[PBEsol] AlSb (aluminium antimonide) [F-43m] (remark: without LO-TO splitting): top optical phonon = 311 cm-1; vs measured: highest zone-centre phonon 319 cm⁻¹ (infrared reststrahlen reflectivity)